AgBiPCl (Pmn21, #31) was studied in PW91, where its shear modulus (Hill average) equals 14.50 GPa, its Young's modulus (Hill average) equals 38.17 GPa, its Poisson's ratio (Hill average) equals 0.316, its longitudinal speed of sound in a polycrystal equals 2.910 km/s and its transverse speed of sound in a polycrystal equals 1.509 km/s.
Within DFT (PBE), Pb2STe (Pm, #6) is found to have a density of 7.178 g/cm³, a mean distance to the nearest neighbour of 2.907 Å, a lattice constant a of 4.621 Å, a lattice constant b of 4.436 Å, a lattice constant c of 6.481 Å and a β of the conventional cell of 91.81 °.
Within MACE-MPA-0 (machine-learned potential), FeSi (Pm-3m) is found to have a shear modulus (Hill average) of 161.0 GPa, a Young's modulus (Hill average) of 418.5 GPa, an energy relative to the P213 structure of -11.31 meV/atom, a Poisson's ratio (Hill average) of 0.300, a longitudinal speed of sound in a polycrystal of 9.063 km/s and a transverse speed of sound in a polycrystal of 4.846 km/s. Measurements on FeSi (P213) find a shear modulus of 116.5 GPa (ultrasonic interferometry with synchrotron X-rays) and a Young's modulus of 312 GPa (polycrystal, 273 K, flexural resonance).
Within DFT (PBEsol), Ba2ZrTiO6 (Fm-3m, #225) (+4.5% isotropic strain within the (001) plane) is found to have an energy relative to the unstrained cell of 53.42 meV/atom and a mean in-plane stress, positive in tension of 12.72 GPa.
Within PET-MAD-S 1.6 (machine-learned potential), rhombohedral Bi (R-3m) (+1.5% biaxial strain in the (0001) plane) is found to have an energy relative to the unstrained cell of 2.561 meV/atom and a mean in-plane stress, positive in tension of 0.770 GPa.
Within PBE+U, LaV2F11 (I4/mcm, #140) is found to have a formation energy of -3.43 eV/atom.
Within rSCAN, BST 50/50 (BaSrTi2O6) (P4mm, #99) (-1.5% isotropic strain within the (001) plane) is found to have a volume of 12.3 Å³/atom.
Within SevenNet-l3i5 (machine-learned potential), B3P2As (Cmc21, #36) is found to have a lowest optical phonon at the zone centre (negative if imaginary) of 119.8 cm⁻¹.
Within MACE-MPA-0 (machine-learned potential), ScInGa2O6 (R3) is found to have an elastic constant C44 of 69.91 GPa, a Poisson's ratio (Hill average) of 0.319, a longitudinal speed of sound in a polycrystal of 6.845 km/s, a transverse speed of sound in a polycrystal of 3.531 km/s and an elastic Debye temperature of 525.1 K.
Hf4ZrN5 (R-3m, #166) was studied in r2SCAN meta-GGA, where its density of states within about 0.2 eV of the Fermi level equals 0.319 states/eV per atom.
Within DFT (PBEsol), SrMgS2 (P4/mmm) is found to have a mean electron effective mass of 0.19 m_e.
Ga3PAsSb (Cm) (on the lattice of In3PAsSb) was studied in DFT (PBEsol), where its mean distance to the nearest neighbour equals 2.595 Å and its mean distance from the Ga site to its 4 nearest neighbours equals 2.671 Å.
GaB7N8 (Imm2, #44) was studied in r2SCAN+D3(BJ), where its lattice constant a equals 2.578 Å, its lattice constant b equals 26.57 Å, its lattice constant c equals 4.546 Å, its density equals 2.745 g/cm³ and its mean distance to the nearest neighbour equals 1.477 Å.
Within DFT (PBEsol), CuGaPCl (I212121, #24) (-1% isotropic strain within the (100) plane) is found to have a lattice constant a of 5.579 Å, a lattice constant b of 5.568 Å, a lattice constant c of 10.26 Å, a density of 4.163 g/cm³, a mean distance to the nearest neighbour of 2.284 Å and a shortest distance from Cu to its first shell of neighbours of 2.198 Å.
Sn5GeC4 (Imm2, #44) was studied in DFT (PBE), where its volume equals 19.1 Å³/atom.
Within LAK, PbSb2O6-type CaSb2O6 (P-31m) is found to have a computed band gap of 3.71 eV. When it is measured, the band gap is 3.6 eV (layered structure).
Within SCAN, a freestanding sheet of GeSb2SeTe3 (remark: doubtful) is found to have an ionization energy of 6.02 eV.
A sheet of PtPdSe2S2 (+1.5% uniaxial strain along a shortest lattice vector, other dimensions held) was studied in HSE06@PBE, where its computed smallest direct gap equals 2.320 eV.
Within PET-OMat-S (machine-learned potential), Co2PtNi5 (P4/mmm, #123) is found to have a volume of 11.5 Å³/atom.
ScGa3O6 (Cm, #8) ((001)-plane biaxial strain: +3%, cell clamped out of plane) was studied in PET-OMAD-S (machine-learned potential), where its energy relative to the unstrained cell equals 15.42 meV/atom and its mean in-plane stress, positive in tension equals 6.805 GPa.
Within PW91, cubic perovskite caesium cadmium fluoride (Pm-3m, #221) (-1.6% isotropic strain within the (001) plane) is found to have a mean electron effective mass of 0.41 m_e.
Within DFT (PBE), VZr4Ti3Si8 (Pm) is found to have a formation energy of -0.77 eV/atom.
Within r2SCAN+rVV10, copper monoxide (CuO) (P63/mmc, #194) (remark: doubtful) is found to have a density of states within about 0.4 eV of the Fermi level of 0.850 states/eV per atom.
Within SevenNet-0 (machine-learned potential), In3PAsBi (Pm, #6) (+0.8% isotropic strain within the (001) plane) is found to have a volume of 32.0 Å³/atom.
Within PW91, B2 FeCo (Pm-3m) is found to have a density of states within about 0.2 eV of the Fermi level of 0.748 states/eV per atom, a mean Fermi velocity of 3.780 10⁵ m/s, a spin polarisation near the Fermi level of -57.73 % and a largest spin moment on one atom of 2.760 μB. Experimentally, it has an ordered moment of 3 μB (CuZn type, for Fe, ordered state).
Within DFT (PBEsol), BaAl2SnO6 (R3, #146) is found to have a computed band gap of 1.70 eV.
selenium(II) iodide (SeI2) (P42/mnm, #136) was studied in r2SCAN+D3(BJ), where its lattice constant a equals 8.047 Å, its lattice constant c equals 3.889 Å, its density equals 4.388 g/cm³ and its mean distance to the nearest neighbour equals 2.803 Å.
rock-salt sodium fluoride was studied in GW (G₀W₀@PBE), where its computed smallest direct gap equals 10.42 eV. In experiments on NaF (Fm-3m), the optical gap is 10.71 eV.
Within r2SCAN meta-GGA, SrIn2Ag (P4/mmm, #123) is found to have a density of states within about 0.2 eV of the Fermi level of 0.333 states/eV per atom and a mean Fermi velocity of 7.571 10⁵ m/s.
Within PBE+D3(BJ), α-plumbous oxide (remark: without LO-TO splitting) is found to have a highest zone-center phonon frequency of 396 cm-1.
Within DFT-LDA, Co2Ni (I4/mcm) (remark: doubtful: it includes the strain energy of another functional's geometry) is found to have a formation energy of 0.28 eV/atom.
Pt3NiGeSi3 (Pm, #6) was studied in MACE-MPA-0 (machine-learned potential), where its lowest optical phonon at the zone centre (negative if imaginary) equals 45.02 cm⁻¹.